Calculated properties

tetragonal Rb5Se3 (#87)
functional: r2SCAN+rVV10
volume: 35.1 Å³ per atom

cubic Fe4ZnCu3O12 (#204)
functional: r2SCAN+U
volume: 9.8 Å³ per atom

MoMn4Ru (F-43m)
functional: r2SCAN
volume: 13.2 Å³ per atom

Sm-type thulium
functional: r2SCAN
volume: 30.3 Å³ per atom
lab value: Tm (P63/mmc): volume 30.27 Å³/atom (diffraction)

tetragonal AgCuMg (#129)
functional: r2SCAN
volume: 15.8 Å³ per atom

trigonal Hf6O (#162)
functional: r2SCAN
volume: 19.4 Å³ per atom

MgNi6In5 (Immm)
functional: r2SCAN
volume: 14.9 Å³ per atom

monoclinic NpPb2Tl3Se6 (#12)
functional: r2SCAN+rVV10
volume: 29.8 Å³ per atom

orthorhombic lithium tetrathioantimonate (Li3SbS4) (#31)
functional: r2SCAN
volume: 21.9 Å³ per atom

tetragonal Sc8MgS4 (#87)
functional: r2SCAN
volume: 21.0 Å³ per atom

monoclinic In2Ag3Sc4 (#12)
functional: r2SCAN
volume: 20.5 Å³ per atom

ikaite (CaCO3·6H2O)
functional: r2SCAN+rVV10
volume: 7.8 Å³ per atom
lab value: volume 8.24 Å³/atom (253 K, diffraction)

cubic MnFe2Sb (#225)
functional: r2SCAN
volume: 13.9 Å³ per atom

monoclinic ScTmLi2Se4 (#10)
functional: r2SCAN
volume: 21.5 Å³ per atom

Sc4Ir2PdZn (R-3m)
functional: r2SCAN
volume: 17.2 Å³ per atom

monoclinic CaSrSiS4 (#11)
functional: r2SCAN
volume: 23.5 Å³ per atom